Simulation summary

In the lab, unstrained CuInSe2 (chalcopyrite, I-42d) shows a = 5.782, c = 11.564 Å and a density of 5.77 g/cm³. We ran DFT (r2SCAN) on chalcopyrite copper indium diselenide (+1.6% [110] uniaxial strain) and found that its cell parameter a is 5.851 Å, its cell length c is 11.55 Å, its density is 5.651 g/cm3, its nearest-neighbor distance averaged over all atoms is 2.474 Å, its shortest Cu–neighbor distance in the first coordination shell is 2.425 Å and its distance from copper to the furthest atom in its first coordination sphere is 2.431 Å.
We ran DFT (r2SCAN) on PtAg3 (space group Pm-3m) (+2% biaxial strain in the (111) plane) and found that its cell parameter a is 4.081 Å, its density is 12.68 g/cm3, its nearest-neighbor distance averaged over all atoms is 2.849 Å, its shortest Pt–neighbor distance in the first coordination shell is 2.849 Å, its distance from platinum to the furthest atom in its first coordination sphere is 2.922 Å and its εzz (z normal to the (111) plane) is -1.819 %.
Experimentally, unstrained Y2In (P63/mmc) has a = 5.37, c = 6.79 Å (diffraction). We ran DFT (r2SCAN) on Y2In (space group P63/mmc) (-1.2% uniaxial strain along [1-100]) and found that its cell parameter a is 5.354 Å, its cell length c is 6.785 Å, its density is 5.716 g/cm3, its nearest-neighbor distance averaged over all atoms is 3.193 Å, its shortest Y–neighbor distance in the first coordination shell is 3.093 Å and its distance from yttrium to the furthest atom in its first coordination sphere is 3.564 Å.
Experiment gives Hf3N4 (I-43d) a = 6.701 Å (powder X-ray diffraction) and a density of 13.06 g/cm³ (cubic (c-Hf3N4)). When cubic Hf3N4 (space group I-43d) is calculated with DFT (r2SCAN), the cell parameter a is 6.708 Å, the density is 13.02 g/cm3, the nearest-neighbor distance averaged over all atoms is 2.194 Å, the shortest Hf–neighbor distance in the first coordination shell is 2.194 Å and the distance from hafnium to the furthest atom in its first coordination sphere is 2.462 Å.
We ran DFT (r2SCAN) on PtCu2Al3 (space group Cmmm) and found that its cell parameter a is 4.029 Å, its unit-cell edge length b is 12.02 Å, its cell length c is 3.335 Å, its density is 8.287 g/cm3 and its nearest-neighbor distance averaged over all atoms is 2.579 Å.
We ran DFT (r2SCAN) on Cu₃InO₆Y₂ (space group C2/m) (4 GPa) and found that its cell parameter a is 5.921 Å, its unit-cell edge length b is 10.25 Å, its cell length c is 6.017 Å, its density is 5.579 g/cm3, its nearest-neighbor distance averaged over all atoms is 1.909 Å and its shortest O–neighbor distance in the first coordination shell is 1.801 Å.
When S₂Te₅Zn₇ (space group R3m) is calculated with DFT (r2SCAN), the cell parameter a is 4.189 Å, the cell length c is 71.66 Å, the density is 5.306 g/cm3 and the nearest-neighbor distance averaged over all atoms is 2.510 Å.
Experimentally, PtGe (Pnma) has a = 5.75, b = 3.72, c = 6.11 Å (powder, X-ray diffraction, on the paper's own axes). We ran DFT (r2SCAN) on MnP-type platinum monogermanide (space group Pnma) ((001)-plane biaxial strain: +1.5%) and found that its cell parameter a is 5.862 Å, its unit-cell edge length b is 3.773 Å, its cell length c is 6.022 Å, its density is 13.35 g/cm3, its nearest-neighbor distance averaged over all atoms is 2.487 Å and its shortest Pt–neighbor distance in the first coordination shell is 2.487 Å.
When MoN₂Zn (space group P6₃/mmc) ((0001)-plane biaxial strain: +0.5%) is calculated with DFT (r2SCAN), the cell parameter a is 2.924 Å, the cell length c is 10.69 Å, the density is 7.947 g/cm3, the nearest-neighbor distance averaged over all atoms is 2.138 Å, the shortest Mo–neighbor distance in the first coordination shell is 2.124 Å and the distance from molybdenum to the furthest atom in its first coordination sphere is 2.124 Å.
We ran DFT (r2SCAN) on BrHSTl₂ (space group P2₁/m) (+1% [100] uniaxial strain) and found that its cell parameter a is 6.676 Å, its unit-cell edge length b is 4.643 Å, its cell length c is 9.418 Å, its density is 6.347 g/cm3, its nearest-neighbor distance averaged over all atoms is 2.397 Å and its shortest Tl–neighbor distance in the first coordination shell is 3.089 Å.
We ran DFT (r2SCAN) on CdS₂Te₂Zn₃ (space group R3m) and found that its cell parameter a is 4.130 Å, its cell length c is 41.14 Å, its density is 5.146 g/cm3 and its nearest-neighbor distance averaged over all atoms is 2.466 Å.
When Ge₃PbTi₈ (space group Imm2) (5 GPa) is calculated with DFT (r2SCAN), the cell parameter a is 4.517 Å, the unit-cell edge length b is 10.75 Å, the cell length c is 7.843 Å, the density is 7.046 g/cm3, the nearest-neighbor distance averaged over all atoms is 2.600 Å and the shortest Ge–neighbor distance in the first coordination shell is 2.532 Å.